DFT results

We ran PBEsol on ordered In0.5Al0.5P (P-4m2, no. 115) (+1% isotropic strain within the (001) plane) and found that its unit cell dimension a is 4.051 Å, its lattice parameter c is 11.21 Å, its crystal density is 3.680 g/cm^3, its ⟨d_NN⟩ is 2.444 Å, its shortest Al–X distance (X in the first shell) is 2.393 Å and its first-shell Al bond distance (max.) is 2.404 Å. When tetragonal BiLaOS2 (+0.75% strain applied along the [110] axis) is calculated with PBE+D3(BJ), the cell volume per atom is 22.6 Å3/atom. When ClLiNNb (P-6m2, no. 187) is calculated with PET-OMat-S (machine-learned potential), the E_form is -0.79 eV/atom. We ran HSE06@PBE on Ge3N4 (I-43d) and found that its theoretical minimum direct energy gap is 3.390 eV. We ran PBEsol on wurtzite GeC (P63mc) (started as wurtzite) and found that its E_form is 0.37 eV/atom. We ran r2SCAN on RuO2 (Pa-3) and found that its cell volume per atom is 9.4 Å3/atom. In the lab, RuO2 (P42/mnm) shows a volume of 10.46 Å³/atom (diffraction). When CaGeLi2O4 (I-42m, no. 121) (-1.5% isotropic strain within the (001) plane) is calculated with GW (G0W0 from PBE), the theoretical minimum direct energy gap is 6.796 eV. When Mg4ZrHfO8 (C2/m) is calculated with PBEsol, the electron effective mass is 1.15 mₑ. When Al2N4ScY (P2/m, no. 10) is calculated with LDA, the bulk modulus B_0 is 226 GPa. We ran SevenNet-l3i5 (machine-learned potential) on AlLuO7Si2 (C2/c, no. 15) and found that its wavenumber of the lowest-lying optical phonon at the Brillouin zone centre (negative if imaginary) is -162.3 cm^-1. When Ga7AlN8 (Cm) (-0.5% uniaxial strain along [010]) is calculated with PBE, the theoretical minimum direct energy gap is 1.976 eV. We ran PET-OMAD-S (machine-learned potential) on Si5Ta2Ti2Zr (R3m, no. 160) and found that its C44 is 95.66 GPa.